{"compound": "KVSe2", "space_group": "R3m", "method": "PBEsol", "near-Fermi-level density of states (DOS, window half-width ≈ 0.2 eV) [states/eV per atom]": 1.067, "avg. Fermi velocity v_F [10⁵ m/s]": 0.947, "spin polarization ratio near the Fermi energy [%]": 100, "largest atomic spin magnetic moment [μ_B]": 1.935}
{"compound": "strontium hafnium zirconium oxide (Sr3HfZr2O9)", "space_group": "#123", "method": "MACE-MPA-0 (machine-learned potential)", "remark": "without LO-TO splitting", "highest-frequency Γ mode without LO–TO splitting [1/cm]": 800}
{"compound": "ordered In0.25Ga0.75Te0.5Se0.5", "space_group": "#156", "system": "-4.5% isotropic strain within the (0001) plane", "method": "PET-OMat-S+D3(BJ) (machine-learned potential)", "E(ε) − E(0) [meV atom⁻¹]": 32.08, "avg. in-plane stress (+ = tension) [GPa]": -4.131}
{"compound": "TiNbRu2", "space_group": "P4/mmm", "method": "PBEsol", "cell parameter a [Å]": 3.057, "c-axis lattice parameter [Å]": 6.311, "calculated density [g/cm^3]": 9.654, "mean nearest-neighbour distance [Å]": 2.652}
{"compound": "ordered BaSc2Hf0.5Zr0.5O6", "space_group": "#6", "system": "P = 16 GPa", "method": "PBEsol", "calculated E_gap [eV]": 3.43}
{"compound": "Bi2GeSe2Te2", "space_group": "#166", "method": "rVV10", "average volume per atom [Å3/atom]": 30.1}
{"compound": "wurtzite zinc sulfide", "space_group": "#186", "system": "-0.75% isotropic strain within the (10-10) plane", "measured": "unstrained ZnS (P63mc): band gap 3.87 eV", "method": "HSE06@PBE", "calculated E_g^dir [eV]": 3.499}
{"compound": "zirconium tin sulfide (ZrSn3S8)", "system": "nanosheet", "method": "LDA", "CBM depth below vacuum [eV]": 6.19}
{"compound": "Ag2InGaS4", "space_group": "I-4", "method": "PET-MAD-S 1.6+D3(BJ) (machine-learned potential)", "bulk modulus K [GPa]": 62}
{"compound": "ordered In0.5Ga0.5Se0.5Te0.5", "space_group": "#164", "system": "+1% isotropic strain within the (0001) plane", "method": "PBE+D3(BJ)", "remark": "without LO-TO splitting", "highest-frequency Γ mode without LO–TO splitting [1/cm]": 244}
{"compound": "bct Sn", "space_group": "I4/mmm", "measured": "Sn (α, Fd-3m): band gap 0.0 eV (300 K)", "method": "PBE", "calculated E_gap [eV]": 0.00}
{"compound": "N4PbSi2", "space_group": "#6", "method": "PET-MAD-S 1.6 (machine-learned potential)", "bulk modulus K [GPa]": 151}
{"compound": "Sn2ZrS6", "system": "sheet, on the lattice of Sn2GeS6", "method": "PBE", "CBM depth below vacuum [eV]": 5.79}
{"compound": "zirconium cobalt nickel silicide (Zr4CoNi3Si4)", "space_group": "#6", "method": "MACE-MPA-0 (machine-learned potential)", "wavenumber of the lowest-lying optical phonon at the Brillouin zone centre (negative if imaginary) [1/cm]": 100.6}
{"compound": "BiGe2Sb3Se8", "space_group": "#21", "method": "PBEsol", "calculated E_gap [eV]": 0.00}
{"compound": "GePdPt3Si3", "space_group": "#6", "method": "PBEsol", "shortest Pt–neighbor distance in the first coordination shell [Å]": 2.418, "longest Pt–neighbour distance in the first coordination sphere [Å]": 2.970}
{"compound": "HT-clinoenstatite magnesium metasilicate", "system": "+0.5% isotropic strain within the (010) plane", "method": "PET-OMat-S (machine-learned potential)", "E(ε) − E(0) [meV atom⁻¹]": 0.349, "avg. in-plane stress (+ = tension) [GPa]": 1.055}
{"compound": "C3HfNb4", "space_group": "#194", "system": "+1.5% isotropic strain within the (0001) plane", "method": "PBEsol", "average volume per atom [Å3/atom]": 13.7}
{"compound": "Ga2Al2PAs3", "space_group": "Cm", "system": "+1% uniaxial strain along [100]", "method": "PBE", "m_e* [mₑ]": 0.09}
{"compound": "Ge2HfO8Si", "space_group": "#47", "method": "LDA", "harmonic mean of the directional hole effective masses [mₑ]": 1.666}
{"compound": "ordered W0.5Mo0.5S2", "system": "nanosheet", "method": "PBEsol", "IP [eV]": 5.85}
{"compound": "Sc2TiBiO6", "space_group": "R3", "method": "MACE-MPA-0 (machine-learned potential)", "average volume per atom [Å3/atom]": 12.7}
{"compound": "orthorhombic calcium titanate", "measured": "smallest direct gap 3.5 eV (orthorhombic perovskite, Gamma-Gamma, approximate)", "method": "revPBE", "calculated E_g^dir [eV]": 2.388}
{"compound": "CSiTaZr", "space_group": "#160", "method": "revTPSS", "average volume per atom [Å3/atom]": 14.8}